First-principles data

WMo2ReS8 (Imm2), under biaxial strain of +0.8% in the (010) plane; rev-vdW-DF2; electronic density of states near the Fermi level (within about 0.4 eV) 0.243 states/eV per atom
MgCdZnO3 (P3m1); DFT-PBEsol; bulk modulus B0 119 GPa
SrTiO3 (Amm2); rigid-ion Morse (force field) (remark: doubtful); atomic volume 12.1 A^3/atom; vs measured: SrTiO3 (Pm-3m): volume 11.91 Å³/atom (diffraction)
CoPdSi2 (P2_1), under biaxial strain of -1.5% in the (001) plane; PBE+rVV10L; calculated energy gap 0.00 eV
MgCd7Se3Te5 (Cm), -0.5% strain applied along the [010] axis; PBE+D3(BJ); calculated Eg (direct) 0.578 eV
ordered Hf0.5Zr0.5N (P-6m2); DFT-PBEsol; electronic density of states near the Fermi level (within about 0.4 eV) 0.256 states/eV per atom
NiVTe4 (P2_1/m); DFT-PBEsol; electronic density of states near the Fermi level (within about 0.4 eV) 0.608 states/eV per atom
In4TeSeS2, 2D slab, +2% in-plane uniaxial strain perpendicular to the shortest lattice vector; DFT-PBEsol; mh* (harmonic average over directions) 0.291 m_0
AgPt2BiO4 (I4/mmm); MACE-MPA-0 (machine-learned potential); bulk modulus B0 154 GPa
In3GaP2As2 (Cm), under biaxial strain of -0.8% in the (010) plane; MACE-MPA-0 (machine-learned potential); energy relative to the unstrained structure 1.224 meV/atom; average in-plane stress (σxx + σyy)/2 (tensile > 0) -0.929 GPa
MgCd2ZnTe4 (Pm), at p = 1.5 GPa; DFT (r2SCAN); a-axis lattice constant 7.780 Å; b-axis lattice constant 4.486 Å; c-axis lattice parameter 7.794 Å; mass per unit volume 5.342 g/cm³; nearest-neighbor distance averaged over all atoms 2.706 Å; shortest bond length from Zn to its first coordination sphere 2.643 Å
Mn2OS (P2_1/m); DFT-PBEsol; lowest zone-center optical phonon frequency (negative if imaginary) 63.77 cm^-1
InB2N2P (Amm2); mBJ; me* 0.54 m_0
CuGaW2O8 (C2/c); PBE0; calculated energy gap 2.46 eV
Mn2FeCo (Pmmm), under biaxial strain of +0.5% in the (001) plane; DFT (LDA) (remark: doubtful); electronic density of states near the Fermi level (within about 0.2 eV) 1.464 states/eV per atom
ZnNiB (Pmn2_1); DFT-PBE; atomic volume 10.9 A^3/atom
TaSnS3Se, 2D slab, biaxial in-plane strain ε = +2%; MS2; calculated energy gap 0.00 eV
CsGeI2Br (Pmmm), +0.8% biaxial strain in the (001) plane; DFT-PBEsol; largest I–ligand distance in the first coordination shell 2.999 Å; strain perpendicular to the (001) plane -0.487 %
ScSbSeTe2, 2D slab, biaxial in-plane strain ε = +4%; DFT (LDA) (remark: doubtful); electron affinity 4.62 eV
PbTiSe3 (Amm2); DFT-PBE (remark: doubtful); me* 1.11 m_0
NaAgCl2 (P4/mmm), under biaxial strain of +2.4% in the (110) plane; DFT-PBEsol; strain perpendicular to the (110) plane -1.809 %
Mn3Co4Ge4 (Immm); DFT-PBE; largest atomic spin magnetic moment 3.580 Bohr magnetons
PbMgCdSn2S5 (I4mm); DFT-PBE; mass per unit volume 5.232 g/cm³; nearest-neighbor distance averaged over all atoms 2.683 Å; a-axis lattice constant 4.078 Å; c-axis lattice parameter 28.31 Å; mean Mg-site bond distance (CN = 6) 2.766 Å
BaBSiH (P3m1); DFT-PBEsol; atomic volume 15.6 A^3/atom
hexagonal Co2Ge (P63/mmc); DFT-PBE; electronic density of states near the Fermi level (within about 0.2 eV) 1.109 states/eV per atom
Pb3ZrTi2O9 (P4mm), +2.25% (001) biaxial strain, out-of-plane dimension fixed; PBE+U; mh* (harmonic average over directions) 0.694 m_0
LiPtF6 (R-3), -1% strain applied along the [0001] axis; DFT-PBE; mean transverse strain ε_trans 0.437 %
Ru4GeSi3 (Pm); DFT-PBEsol; electronic density of states near the Fermi level (within about 0.2 eV) 0.673 states/eV per atom
Si3C5, 2D slab, biaxial in-plane strain ε = +0.8%; DFT (LDA) (remark: doubtful); electron affinity 4.41 eV
MoNbTi2O8 (C2/m), at p = 8 GPa; DFT-PBEsol; atomic volume 10.5 A^3/atom
ScY2AlO6 (R3), on the lattice of ScIn2AlO6; DFT-PBEsol; calculated Eg (direct) 4.620 eV
MgZn4O5 (I-4m2), at 2.5 GPa; SCAN; me* 0.23 m_0